BaHfZn₂ (P4/mmm, tetragonal) (-2% uniaxial strain along [110]) was studied in SevenNet-l3i5 (machine-learned potential) (remark: doubtful: it relaxed to a cell whose proportions differ from the given one's by over 8%), where its mean atomic volume equals 24.3 Å3/atom.
CuAl (Pm-3m) was studied in PBE, where its mean atomic volume equals 13.5 Å3/atom. In experiments on CuAl (C2/m), the volume is 14.03 Å³/atom (diffraction).
Within rev-vdW-DF2, TiS₂ (P6₃mc, hexagonal) is found to have a mean atomic volume of 19.2 Å3/atom. Measurements on TiS2 (C2/m) find a volume of 39.12 Å³/atom (diffraction).
Within PBE+U, TlMnO₃ (P6₃cm, hexagonal) is found to have a mean atomic volume of 13.1 Å3/atom.
Within AM05, HfO₂ (Pca2₁, orthorhombic) is found to have a mean atomic volume of 11.0 Å3/atom. Experiment gives HfO2 (P21/c) a volume of 11.53 Å³/atom (diffraction).
NaAgO (F4̄3m, cubic) was studied in PBEsol, where its mean atomic volume equals 14.7 Å3/atom. As measured, NaAgO (I-4m2) has a volume of 17.37 Å³/atom (diffraction).
Within PBE+U, ordered Sn₀.₅Si₀.₅O₂ (Cmmm, orthorhombic) is found to have a mean atomic volume of 10.2 Å3/atom.
ordered Al₀.₂₅In₀.₇₅P₀.₅As₀.₅ (Pm, monoclinic) was studied in PET-OMAD-S (machine-learned potential), where its mean atomic volume equals 25.3 Å3/atom.
Within r²SCAN, ordered Sn₀.₅Ge₀.₂₅Si₀.₂₅ (P2₁/m, monoclinic) is found to have a mean atomic volume of 27.9 Å3/atom.
BaCdAsF (P4/nmm, tetragonal) (+2% uniaxial strain along [001]) was studied in rev-vdW-DF2, where its mean atomic volume equals 24.2 Å3/atom.
AgCuAl (Imm2) (at 6 GPa) was studied in MACE-MPA-0 (machine-learned potential) (remark: doubtful: it relaxed to a cell whose proportions differ from the given one's by over 8%), where its mean atomic volume equals 14.0 Å3/atom.
Within PBEsol+D3(BJ), KSbF6 (P42/mcm) is found to have a mean atomic volume of 16.3 Å3/atom.
Within PBEsol, HfGe₃O₈ (C2/m, monoclinic) is found to have a mean atomic volume of 10.2 Å3/atom.
Within PBEsol, Ba2ZrTiO6 (P4/mmm) (at 8 GPa) is found to have a mean atomic volume of 13.1 Å3/atom.
KCrSb₄ (Pnma, orthorhombic) was studied in PBE, where its mean atomic volume equals 30.2 Å3/atom.
Within MACE-MPA-0 (machine-learned potential), ordered ZnS₀.₅Te₀.₅ (R3m, rhombohedral) (+1.5% uniaxial strain along [0001]) is found to have a mean atomic volume of 24.9 Å3/atom.